[Boltzmann equation in PET-MAD, on a structure that the potential relaxed and DFT didn't] Ca2CdSeS2 in Cmcm, orthorhombic, temperature: 300: coherence fraction κ_C/κ_L at 300 K (MLIP, BTE) = 5.21 %, fraction of the scattering of heat-carrying phonons arising from four-phonon (4ph) processes at 300 K in a Boltzmann transport calculation with a machine learning interatomic potential (MLIP) = 10.4 %, phonon MFP at 50% of cumulative κ_L at 300 K from the Boltzmann transport equation with an MLIP = 26.9 nm, BTE-calculated a-axis lattice thermal conductivity κ_L at T = 300 K using a machine learning potential (MLP) = 2.16 W/m-K, κ_L along b at 300 K (BTE, MLIP) = 2.17 W/m-K, c-axis phonon thermal conductivity κ_ph at T = 300 K (Boltzmann transport equation, MLFF) = 8.65 W/m-K
[r2SCAN] Sr3Be2O5 in P21/c, monoclinic: V/N = 13.9 A^3/atom
[an optimally tuned hybrid with spin-orbit coupling] Cs3GeTe3 in C2/c: computed bandgap = 2.44 eV
[Boltzmann equation in PET-MAD, on a structure that the potential relaxed and DFT didn't] orthorhombic MgSiN2 in Pna21, temperature: 300, grain: 1000: mean lattice thermal conductivity κ_L at 300 K (BTE, machine learning potential) = 50.13 W/m-K, MLIP-BTE lattice thermal conductivity κ_L in the best-conducting direction at 300 K = 51.76 W/m-K, smallest eigenvalue of κ_lat (ML potential, phonon BTE, T = 300 K) = 47.38 W/m-K, κ_L,max/κ_L,min at 300 K (MLIP, BTE) = 1.09, directionally averaged lattice thermal conductivity κ_L of the isotopically pure crystal at 300 K from the phonon BTE with an ML potential = 52.23 W/m-K, mean relative phonon linewidth at 300 K (BTE, machine-learning potential) = 0.46 % [experimental value: thermal conductivity = 23 W/(m K) (polycrystal, 300 K)]
[r2SCAN+rVV10] Ga2Sb2C4N2H16S7 in C2/c, monoclinic: E_form = -0.35 eV/atom
[HSE06 with spin-orbit coupling] Th3N4 in R-3m, rhombohedral: computed bandgap = 2.25 eV [experimental value: band gap = 1.7 eV]
[r2SCAN+U] Mg2CoTa2O8 in C2/c, monoclinic: thermal-conductivity-weighted median phonon mean free path Λ_50 at 300 K (Boltzmann transport, r2SCAN with Hubbard U) = 36.5 nm, 4-phonon to total scattering rate ratio τ_4ph⁻¹/τ_tot⁻¹ for heat-carrying modes (phonon BTE, r2SCAN+U, 300 K) = 4.6 %
[r2SCANh] MgZrO3 in R3c, rhombohedral: static k value = 17.7
[r2SCAN] YGa in Cmcm, orthorhombic: V/N = 23.9 A^3/atom [experimental value: volume = 23.79 Å³/atom (diffraction)]
[r2SCAN] CsCl-type GdAl in Pm-3m, cubic: largest atomic magnetic moment = 7.28 μB, magnetic polarization J = 0.00 T, spin polarization ratio at the Fermi energy (absolute value) = 0.00 %, lowest energy among non-FM spin configurations, referenced to FM = -57 meV per magnetic atom
[time-dependent r2SCAN] MAB phase Mn2AlB2: main peak position of the TDDFT energy-loss function = 23.1 eV
[HSE06] In2HfS3 in P21/m, monoclinic: E_form = -1.05 eV/atom
[PBEsol] VPd in P4/mmm: net magnetization = 0.00 μB per atom
[r2SCAN] KU2P3O14 in Pbcn, orthorhombic: computed direct band gap = 2.78 eV
[linear response in r2SCAN] Zr2ZnIn3 in I-4m2, tetragonal, spin-orbit: if heavy: EPC constant λ (r2SCAN, SOC-corrected where applicable) = 0.27
[r2SCANh] rock-salt CaO in Fm-3m: V/N = 13.7 A^3/atom [experimental value: volume = 13.92 Å³/atom (300 K, diffraction)]
[r2SCAN] Sc3S4 in Cmmm, orthorhombic: V/N = 19.9 A^3/atom
[r2SCAN] KScTe2(10-17) in R-3m, rhombohedral: surface energy per unit area = 0.33 J/m²
[r2SCAN+rVV10 with independent particles and HSE06's gap, at long wavelengths] CdAl12O19 in P63/mmc, hexagonal, gap: HSE06, wavelength: 589, thickness: 500: zero-frequency IPA refractive index n(0) = 1.75, zero-frequency birefringence at the independent-particle level = 0.006
[r2SCAN] AlSiO3 in P-31m, trigonal: κ_lat along the a axis at 300 K from the phonon Boltzmann equation in r2SCAN = 68.60 W/m-K, κ_lat,b (300 K, BTE, r2SCAN) = 68.60 W/m-K, c-axis lattice thermal conductivity at 300 K from the Boltzmann transport equation with r2SCAN = 45.59 W/m-K, r2SCAN BTE mean free path Λ_50 at 50% thermal conductivity accumulation at 300 K = 139.8 nm, direction-averaged phonon thermal conductivity of the isotopically pure crystal at 300 K from the Boltzmann transport equation with r2SCAN = 61.28 W/m-K, relative weight of four-phonon processes in the scattering of heat-conducting phonons at 300 K (r2SCAN Boltzmann transport) = 1.9 %
[time-dependent r2SCAN] TiMoN2 in P63/mmc, hexagonal: main peak position of the TDDFT energy-loss function = 26.8 eV
[r2SCAN] YHf2N3 in P-3m1, (10-11) surface: work function φ = 2.54 eV
[r2SCAN] TiNb2C2(1 3 1) in C2/c, monoclinic: surface energy per unit area = 2.14 J/m²
[a fit to the RPA's screening (on r2SCAN's bands)] Y2Si2O7 in P21/m, monoclinic: inverse screening length = 1.41 Å⁻¹